GaSbO4 (gallium antimonate) in No. 65 | an independent-particle absorption spectrum (r2SCAN+rVV10, shifted to HSE06's gap) | birefringence at 589 nm: 0.088 | optical constant n at 589 nm: 1.97 | calculated absorption onset relative to the band gap: 0.74 eV
CsNa2Ag3P2 in No. 166 | HSE06 hybrid DFT | calculated direct band gap: 1.16 eV
NaI (sodium iodide) in No. 194 | r2SCAN+rVV10 | volumetric mass density: 3.12 g/cm3 | decomposition energy (negative if stable): 75 meV atom⁻¹ | atomisation energy per atom: 2.69 eV per atom [experimental value: NaI (NaCl structure, Fm-3m): cohesive energy 2.5 eV per atom; NaI (cubic, Fm-3m): density 3.667 g/cm³ (298 K)]
RaPd2As2 in No. 123 | PBEsol with the coupling to phonons | Sommerfeld constant γ: 4.44 mJ/(mol K²)
tetragonal germanium phosphide | r2SCAN meta-GGA | α_sol (flat surface): 38 % | −ε1/ε2 at 800 nm: 0.20 | power reflection coefficient at 800 nm: 58 % | T_vis (daylight, 10 nm thick film): 29 % | reflectance difference between polarizations at 800 nm: 30 points
PdPt3S4 in No. 65, temperature: 300 | Boltzmann equation in PET-MAD, on a structure that the potential relaxed and DFT didn't | MLIP-BTE fraction of phonon thermal conductivity arising from intermode tunneling at 300 K: 0.0 % | proportion of heat-carrying phonon scattering due to 4-phonon interactions at 300 K (Peierls-Boltzmann equation, machine-learning force field): 10 % | MLIP-BTE mean free path Λ50 at 50% thermal conductivity accumulation at 300 K: 153.6 nm
Li2AlCl5 in P21 | r2SCAN+rVV10 | bulk modulus: 12 GPa | shear modulus G: 6 GPa | Young's modulus (Y): 16 GPa
KAu(IO3)4 in No. 5 | DD-r2SCANH with spin-orbit coupling | DD-r²SCANH direct–fundamental gap difference Eg,dir − Eg: 0.04 eV
LuSnGe in No. 63 | r2SCAN meta-GGA | volumetric mass density: 9.05 g/cm3 | decomposition energy (negative if stable): 23 meV atom⁻¹ | atomisation energy per atom: 4.38 eV per atom | DOS at EF: 0.37 per eV per atom
LiCoP in P4/nmm | r2SCAN meta-GGA (remark: the magnetic order is undecided) | largest local moment: 0.46 μ_B | magnetization: 0.13 T | magnitude of the spin polarisation P at the Fermi energy: 45 % | energy change from FM to the most stable non-FM ordering: 0.4 meV per magnetic atom
K2Se (potassium selenide) in No. 62 | r2SCAN meta-GGA | formation energy per atom: -1.28 eV per atom [experimental value: K2Se (Fm-3m): formation enthalpy -394 kJ/mol (298 K, thermochemical tables)]
calcite-type InBO3 in R-3c | r2SCAN meta-GGA | largest principal effective mass of holes: 4.03 mₑ | energy separation to the next band at the valence band maximum: 0.57 eV | minimum vertical separation between the two lowest conduction bands near the CBM: 3.39 eV | minimum energy spacing between the highest and second-highest valence bands near the band edge: 0.19 eV
LiPdPtZn in No. 216 | r2SCAN meta-GGA | volumetric mass density: 11.60 g/cm3 | atomisation energy per atom: 3.83 eV per atom | DOS at EF: 0.172 per eV per atom
Na3SbS3 in R3c | r2SCAN+rVV10 | volumetric mass density: 3.00 g/cm3 | atomisation energy per atom: 3.25 eV per atom
α-GeTe in R3m | r2SCAN+D4 | minimum energy spacing between the highest and second-highest valence bands near the band edge: 1.49 eV | lowest hole effective mass in any crystal direction: 0.19 mₑ | largest principal effective mass of holes: 0.26 mₑ | energy separation to the next band at the valence band maximum: 1.65 eV | n-type Fermi surface complexity factor Nv*K*: 9.0 [experimental value: hole mass 0.3 m_e (2e+20 carriers per cm³, density-of-states)]
RbKCu2H4 in No. 5, temperature: 600, bands: hse06, doping: 21 | Boltzmann transport at a constant relaxation time (r2SCAN's bands fitted to HSE06's, with spin-orbit coupling) | p-type Seebeck coefficient S (CRTA, p = 10²¹ cm⁻³, T = 600 K): 151 μV K⁻¹ | conductivity effective mass m*c at 600 K for a hole concentration of 10²¹ cm⁻³: 1.56 mₑ | Fermi surface complexity factor at a hole concentration of 10²¹ cm⁻³ and 600 K: 2.8 | (S²σ)_max for hole doping (CRTA, τ = 10 fs, T = 600 K): 41.0 μW/(cm K²) | maximum p-type power factor along the best axis at 600 K (τ = 10 fs): 110.3 μW/(cm K²) | ratio of the maximum p-type power factor along the best axis to the worst-axis power factor at the same carrier concentration and 600 K: 21.9
NaGaO2 (sodium gallate) in No. 122 | r2SCAN, for one domain at 0 K | unsigned longitudinal piezoelectric modulus d in the c direction: 0.0 pC/N
Ca2InSbTe4 in Cmmm | r2SCAN+rVV10 | formation energy per atom: -1.05 eV per atom
LiTi2(PO4)3 in R-3c | r2SCAN+rVV10 | maximum Brillouin figure of merit n⁷p²/(ρv): 58.7 10⁻⁹ m² s/kg | pressure coefficient of the mean refractive index: 0.49 10⁻³ per GPa | maximum stress-optic coefficient: 6.8 per TPa | maximum acousto-optic figure of merit M2 for longitudinal waves: 0.75 10⁻¹⁵ s³/kg
MgPd5Al3Si in R3m | r2SCAN meta-GGA | net spin moment: 0.00 Bohr magnetons per atom
Bi2MgTiO6 (bismuth magnesium titanate) in No. 146 | HSE06, of the electrons alone, at long wavelengths | n_max − n_min: 0.089 | optical index n: 2.290
LiSn in No. 221 | GGA-PBEsol | V/N: 19.6 Å3/atom [experimental value: LiSn (P2/m): volume 20.53 Å³/atom (diffraction)]
HoBiCd2O6 in No. 146 | a switching path (energies and Berry phases in r2SCAN) | theoretical polarization switching field: 17.5 MV/cm
KSbS2 in No. 15 | HSE06 hybrid DFT | calculated band gap Eg: 2.34 eV [experimental value: band gap 1.67 eV (polycrystal, 300 K, database entry flagged as not calculated)]